According to PET-OMAD-S (machine-learned potential), the gallium aluminum antimonide GaAlSb2 (Cm, no. 8) has a V/N of 28.8 A^3/atom.
At the PBE+D3(BJ) level, HfPtS2Se2 (P2/m, no. 10) shows a V/N of 21.4 A^3/atom.
At the PET-OMat-S (machine-learned potential) level, Al2B2SbP3 (Fmm2) shows a V/N of 17.7 A^3/atom.
At the PBEsol level, CaF2 (Pnma) (-2% uniaxial strain along [010]) shows a V/N of 12.1 A^3/atom. As measured, unstrained CaF2 (Fm-3m) has a volume of 13.58 Å³/atom (diffraction).
At the rigid-ion Morse (force field) level, SnGe3O8 (Immm) (+1.6% uniaxial strain along [010]) shows a V/N of 10.1 A^3/atom.
According to MACE-MPA-0 (machine-learned potential), Na2PO8Cl (P3, no. 143) (ε_[0001] = +1.5%, uniaxial) has a V/N of 25.0 A^3/atom.
According to PET-OMat-S+D3(BJ) (machine-learned potential), In3Ga5Te3Se5 (P3m1, no. 156) ((0001) in-plane biaxial strain of +1.5%) has a V/N of 28.8 A^3/atom.
According to PET-MAD-S 1.6 (machine-learned potential), PdNiGeSi (Pmc21, no. 26) ((001) in-plane biaxial strain of -1%) has a V/N of 13.9 A^3/atom.
According to MACE-MPA-0 (machine-learned potential), Sn2GeSiO8 (Cmm2, no. 35) ((010) in-plane biaxial strain of +3%) has a V/N of 11.1 A^3/atom.
At the SevenNet-0 (machine-learned potential) level, the magnesium zinc oxide MgZnO2 (P3m1, no. 156) (P3m1 site ordering, fraction of unlike pairs = 50%) shows a V/N of 12.3 A^3/atom.
At the r2SCAN+D3(BJ) level, Cu2ZnSnO4 (P4mm) (at 3 GPa) shows a V/N of 12.6 A^3/atom.
According to MACE-MPA-0 (machine-learned potential), the barium zirconium lead oxide Ba2ZrPbO6 (I4/m, no. 87) ((001) in-plane biaxial strain of -0.8%) has a V/N of 15.7 A^3/atom.
At the MACE-MPA-0 (machine-learned potential) level, cubic BZO (ε_[001] = +2.4%, uniaxial) shows a V/N of 15.6 A^3/atom. As measured, unstrained BaZrO3 (Pm-3m) has a volume of 14.73 Å³/atom (diffraction).
According to PET-OMat-S (machine-learned potential), the titanium platinum nickel silicide TiPt2NiSi4 (Pm, no. 6) (ε_[010] = +2%, uniaxial) has a V/N of 14.8 A^3/atom.
According to SevenNet-0 (machine-learned potential), PtNi3GeSi3 (Pm, no. 6) ((001) in-plane biaxial strain of +1.6%) has a V/N of 13.5 A^3/atom.
According to MEAM (force field), the Co-Fe compound Co3Fe (C2/m, no. 12) ((001) in-plane biaxial strain of +2.4%) has a V/N of 11.5 A^3/atom.
According to SevenNet-l3i5 (machine-learned potential), PbCdSSe (P4/mmm, no. 123) has a V/N of 25.6 A^3/atom.
At the PBEsol level, the copper indium tin antimonide Cu2In2SnSb (P-4m2, no. 115) ((001) in-plane biaxial strain of +3%) shows a V/N of 22.1 A^3/atom.
According to LDA, the indium lithium oxide InLiO (P4/mmm, no. 123) has a V/N of 12.8 A^3/atom.
At the r2SCAN level, the titanium molybdenum tin sulfide TiMo2SnS8 (C2/m, no. 12) shows a V/N of 20.6 A^3/atom.
At the PBE+D3(BJ) level, Bi4Se3Te3 (Pm, no. 6) shows a V/N of 30.5 A^3/atom.
According to PBE, copper germanium selenide (Cu2GeSe3) (Cc, no. 9) has a V/N of 23.3 A^3/atom. Experimentally, Cu2GeSe3 (Cc) has a volume of 21.48 Å³/atom (293 K, diffraction).
At the PET-MAD-S 1.6 (machine-learned potential) level, 9R lithium metal (ε_[0001] = +1%, uniaxial) shows a V/N of 21.2 A^3/atom. In the lab, unstrained Li (R-3m) shows a volume of 21.06 Å³/atom (20 K, diffraction).
At the PBE+D3 level, cuprite copper(I) oxide (ε_[111] = +3%, uniaxial) shows a V/N of 13.2 A^3/atom. Measurements on unstrained Cu2O (Pn-3m) find a volume of 12.97 Å³/atom (diffraction).